Computed values

Task: estimate the r2SCAN meta-GGA result for Hf2Ti4In2C (I4/mmm).
Answer: atomic volume 17.6 Å3/atom

Q: What does SevenNet-l3i5 (machine-learned potential) give for γ-TaNO?
A: The atomic volume is 13.8 Å3/atom.
Experiment gives it a volume of 13.51 Å³/atom (diffraction).

Q: What does GGA-PBEsol give for ordered In0.75Al0.25As (Amm2)?
A: The atomic volume is 26.8 Å3/atom.

Q: What does r2SCAN meta-GGA give for CaPdCuGa2 (I-4m2)?
A: The atomic volume is 18.4 Å3/atom.

Q: What does r²SCAN+D3(BJ) give for Nb4AlC2As (P-6m2)?
A: The atomic volume is 14.3 Å3/atom.

Q: What does r2SCAN meta-GGA give for NbW2Mo4 (I4mm)?
A: The atomic volume is 16.0 Å3/atom.

Task: estimate the SevenNet-0 (machine-learned potential) result for Zn2PCl (I-42d).
Answer: atomic volume 22.6 Å3/atom

Q: What does MACE-MPA-0 (machine-learned potential) give for Y5HfP6 (C2/m)?
A: The atomic volume is 21.8 Å3/atom.

Task: estimate the HSE06 hybrid DFT result for Cu2SiSSe2 (Cmc21).
Answer: atomic volume 19.8 Å3/atom

Task: estimate the r2SCAN meta-GGA result for InAu2Bi (Cm).
Answer: atomic volume 24.5 Å3/atom

Q: What does r2SCAN meta-GGA give for La2Zn6SiGe (Amm2)?
A: The atomic volume is 19.0 Å3/atom.

Q: What does r²SCAN+rVV10 give for PdTeO3 (P21/m)?
A: The atomic volume is 15.1 Å3/atom.

Task: estimate the SevenNet-l3i5 (machine-learned potential) result for Ti3MoCo2Si3 (Amm2).
Answer: atomic volume 13.7 Å3/atom

Task: estimate the vdW-DF-C09 result for LiCaCoH6 (F-43m).
Answer: atomic volume 8.3 Å3/atom

Task: estimate the PET-OMat-S (machine-learned potential) result for Sc3Pt2In (P4/mmm).
Answer: atomic volume 19.7 Å3/atom

Q: What does r2SCAN meta-GGA give for Cu2ZnIn2Se5 (Cm)?
A: The atomic volume is 24.2 Å3/atom.

Q: What does HSE06 hybrid DFT give for MgScPt6 (P4/mmm)?
A: The atomic volume is 15.3 Å3/atom.

Q: What does r2SCAN meta-GGA give for LiPrGe (P-62m)?
A: The atomic volume is 22.7 Å3/atom.

Q: What does r²SCAN+D3(BJ)-ATM give for Ga2Al3AsSb4 (Cm)?
A: The atomic volume is 27.5 Å3/atom.

Q: What does r²SCAN+D3(BJ) give for Bi2Se2Te (C2/m)?
A: The atomic volume is 30.9 Å3/atom.
Experimentally, Bi2Se2Te (R-3m) has a volume of 29.43 Å³/atom (diffraction).

Task: estimate the MACE-MPA-0 (machine-learned potential) result for Ni3PdCu2Sn2 (Pn-3m).
Answer: atomic volume 14.0 Å3/atom

Task: estimate the MACE-MPA-0 (machine-learned potential) result for Cs3Bi3S3Te2Se (Cm).
Answer: atomic volume 35.6 Å3/atom

Q: What does GGA-PBEsol give for Pd10Au2InBi3 (Pmmm)?
A: The atomic volume is 17.0 Å3/atom.

Q: What does HSE06 hybrid DFT give for Pb3SnSSe3 (Cm)?
A: The atomic volume is 28.4 Å3/atom.

Task: estimate the HSE06 hybrid DFT result for Fr2TlAlF6 (Fm-3m).
Answer: atomic volume 19.6 Å3/atom

Task: estimate the r2SCAN meta-GGA result for NaAg3ZrSe2S2 (Cmm2).
Answer: atomic volume 26.5 Å3/atom

Task: estimate the r2SCAN meta-GGA result for Mo2RhNi (I4/mmm).
Answer: atomic volume 13.8 Å3/atom

Task: estimate the GGA-PBEsol result for TiSiGe (Fdd2).
Answer: atomic volume 14.7 Å3/atom

Task: estimate the EAM (force field) result for Ta2Pd (P4/nmm).
Answer: atomic volume 17.4 Å3/atom

Q: What does r2SCAN meta-GGA give for Co2PtNi2Al5 (P4/mmm)?
A: The atomic volume is 12.1 Å3/atom.

Q: What does HISS give for A15 triniobium aluminide (Pm-3n)?
A: The atomic volume is 17.2 Å3/atom.

Q: What does GGA-PBEsol give for FrLiMgTe2 (I-4m2)?
A: The atomic volume is 33.2 Å3/atom.